First-principles data

Formula, Symmetry, Case, measured, Theory, Remark, Result
Sn3SeTe2, Immm, on the lattice of Ge3SeTe2, -, PBEsol, -, calculated VBM–CBM gap 0.00 eV
B2 indium monotelluride, -, 3 GPa, -, SCAN, -, density of states within about 0.2 eV of the Fermi energy 0.594 states/eV per atom; Fermi velocity averaged over the Fermi surface 8.133 10⁵ m/s
Ti₂Mn₂Rh₂AlGe, P4̄m2, -, -, PET-OMat-S (machine-learned potential), -, bulk modulus B_0 192 GPa
FeIr₈, I4/mmm, +3% (001) biaxial strain, -, r2SCAN, -, electron spin polarization in an energy window around E_F 17.25 %; highest spin moment of any atom 3.199 Bohr magnetons; half-trace of the in-plane stress tensor (compression negative) 15.15 GPa
Fe₅Ge₂Si, Fmmm, -, -, PET-OMat-S (machine-learned potential), not the ground state, volume per atom 11.3 Å3/atom
Pt₂GeSi, Pmc2₁, -, -, PBEsol, -, ΔH_f -0.61 eV/atom
InSiS₃, P3̄1m, uniaxial [11̄00] strain of +2%, -, rev-vdW-DF2, -, E(ε) − E(0) 2.593 meV/atom; uniaxial normal stress (compression negative) 1.889 GPa
ScVTa₂O₈, P2, -3% (001) biaxial strain, -, HSE06, -, net magnetization 0.17 μB per atom
Pb2AgCuS2F2, P-4m2, -, -, PBEsol, -, calculated VBM–CBM gap 1.18 eV
A15 V₃Ge, -, uniaxial [110] strain of -1.5%, unstrained V3Ge (Pm-3n): volume = 13.61 Å³/atom (diffraction), r2SCAN, -, volume per atom 13.2 Å3/atom
ScAgMo₂O₈, P3̄m1, -, -, PET-MAD-S 1.6+D3(BJ) (machine-learned potential), -, softest optical mode frequency at q = 0 (negative if unstable) -47.58 cm^-1
Mg₄NiSTe₄, I4̄, -, -, PBEsol, -, density of states within about 0.2 eV of the Fermi energy 0.534 states/eV per atom; electron spin polarization in an energy window around E_F -84.25 %; highest spin moment of any atom 1.068 Bohr magnetons
BaFeCoP₂, C2, -, -, HISS, doubtful: it includes the strain energy of another functional's geometry, energy relative to the I4̄m2 ordering 9.313 meV/atom
Hf₄V₂Ge₅, Ibam, -, -, r²SCAN+rVV10, -, density of states within about 0.4 eV of the Fermi energy 0.481 states/eV per atom
discandium carbide, P3̄m1, "-2.25% equibiaxial strain in (0001), other strain components zero", -, r2SCAN, -, mean nearest-neighbour (NN) spacing 2.251 angstrom; shortest Sc–X distance (X in the first shell) 2.251 angstrom; d_max from Sc to its first coordination shell 2.251 angstrom
C₃₈H₂₂, P2₁/c, 1 GPa, -, LDA, -, calculated VBM–CBM gap 1.19 eV